Calculated properties

When NiGe (Pnma) is measured, a = 5.4, b = 3.45, c = 5.85 Å (powder, X-ray diffraction, on the paper's own axes). MnP-type nickel monogermanide was studied in PBEsol, where its cell length a equals 5.321 Å, its unit-cell parameter b equals 3.439 Å, its unit-cell edge length c equals 5.736 Å, its ρ_calc equals 8.310 g/cc, its mean nearest-neighbor separation equals 2.324 Å and its shortest interatomic distance involving Ni equals 2.324 Å. GaAlNP (Pmm2, no. 25) was studied in PBE, where its cell length a equals 3.512 Å, its unit-cell parameter b equals 3.572 Å, its unit-cell edge length c equals 4.948 Å, its ρ_calc equals 3.791 g/cc and its mean nearest-neighbor separation equals 2.084 Å. Within PBE, TaMoC2 (R-3m) (at 3 GPa) is found to have a cell length a of 3.125 Å, a unit-cell edge length c of 15.19 Å, a ρ_calc of 11.67 g/cc, a mean nearest-neighbor separation of 2.203 Å, a shortest C–neighbor distance in the first coordination shell of 2.203 Å and a longest C–X distance (X = first-shell neighbor) of 2.205 Å. Within r2SCAN, MgZnGe2O6 (Cm, no. 8) is found to have a cell length a of 12.03 Å, a unit-cell parameter b of 2.977 Å, a unit-cell edge length c of 6.270 Å, a ρ_calc of 5.109 g/cc, a mean nearest-neighbor separation of 1.825 Å and a lattice parameter β (conventional cell) of 106.6 deg.